Calculated properties

r²SCAN-L run on Cs2KRhF6 (Fm-3m) finished: calculated direct band gap = 2.380 eV
DFT-HSE06 run on KGeO6I (P312, no. 149) finished: calculated direct band gap = 4.905 eV
DFT (LDA) run on BeCdSe2 (P-4m2, no. 115) finished: calculated direct band gap = 1.291 eV
DD-r²SCANH run on TiSi5C6 (R3, no. 146) finished: calculated direct band gap = 3.222 eV
DSH run on YOBr (R-3m) finished: calculated direct band gap = 6.590 eV
DFT (LDA) run on ordered Sc0.375In0.375Ga0.25N (P2/m, no. 10), +2.4% (010) biaxial strain finished: calculated direct band gap = 1.292 eV
SOGGA11-X run on CoBr3 (C2/m), on the lattice of IrBr3 finished: calculated direct band gap = 4.500 eV
DFT-HSE06 run on Cs2GeCl5I (I4mm, no. 107) finished: calculated direct band gap = 2.440 eV
HISS+SOC run on ordered Cd0.6Hg0.4S0.8Te0.2 (Imm2, no. 44), +3% biaxial strain parallel to (100), zero out-of-plane strain finished: calculated direct band gap = 0.703 eV, elastic strain energy = 19.02 meV atom⁻¹, average of the two in-plane principal stresses (tension taken as positive) = 3.567 GPa
HISS run on InBr2I (P63/mmc) finished: calculated direct band gap = 2.631 eV, reciprocal of the direction-averaged inverse hole effective mass = 1.286 m0
DFT (LDA) run on SnCd4Se5 (I-4, no. 82), +1% (001) biaxial strain finished: calculated direct band gap = 1.536 eV
DFT-HSE06 run on Sr5MgS6 (C2/m), -1.2% uniaxial strain along [010] finished: calculated direct band gap = 4.005 eV, elastic strain energy = 0.930 meV atom⁻¹, uniaxial tensile stress (negative in compression) = -0.964 GPa
HSE06+D3(BJ) run on CuAlSe2 (Pm, no. 6), under an applied pressure of 0.5 GPa finished: calculated direct band gap = 2.042 eV; vs observed: CuAlSe2 (I-42d) at ambient pressure: band gap = 2.67 eV (direct)
TM run on delafossite AgAlO2 (R-3m, no. 166), +1.6% (10-10) biaxial strain finished: calculated direct band gap = 2.689 eV
DFT-PBEsol run on MgV2O6 (C2/m, no. 12) finished: calculated direct band gap = 2.729 eV
DFT-HSE06 run on Cs2PtCl2Br2 (Pmm2, no. 25) finished: calculated direct band gap = 3.368 eV
M08-SO run on AuGaTe2 (P1, no. 1), +0.5% (001) biaxial strain finished: calculated direct band gap = 2.961 eV
DFT-HSE06 run on Li5PTe (P4/mmm, no. 123) finished: calculated direct band gap = 2.335 eV
WC run on LaInO3 (P63/mmc, no. 194), -1.2% (0001) biaxial strain finished: calculated direct band gap = 2.366 eV
DFT-r2SCAN run on RbTlSn2Cl6 (R3, no. 146) (remark: doubtful: it relaxed to a cell whose proportions differ from the given one's by over 8%) finished: calculated direct band gap = 3.687 eV
DFT-HSE06 run on GaAl5N3P3 (P3m1, no. 156) finished: calculated direct band gap = 0.195 eV
HSE06+D3 run on 3R-GaSe, ε = +2% along [1-100], all other strain components zero finished: calculated direct band gap = 1.677 eV, elastic strain energy = 2.182 meV atom⁻¹, uniaxial tensile stress (negative in compression) = 1.920 GPa; vs observed: unstrained GaSe (R3m): band gap = 2.0 eV
DFT-HSE06 run on beta-Ga2O3 (C2/m, no. 12), +2.4% biaxial strain parallel to (100), zero out-of-plane strain finished: calculated direct band gap = 3.829 eV; vs observed: unstrained Ga2O3 (β, C2/m): smallest direct gap = 4.9 eV (ARPES)
DFT (LDA) run on ordered Mg0.5Zn0.5O (P-4m2, no. 115), under an applied pressure of 10 GPa finished: calculated direct band gap = 2.131 eV; vs observed: Mg0.5Zn0.5O (alloy, P63mc): band gap = 4.5 eV (film)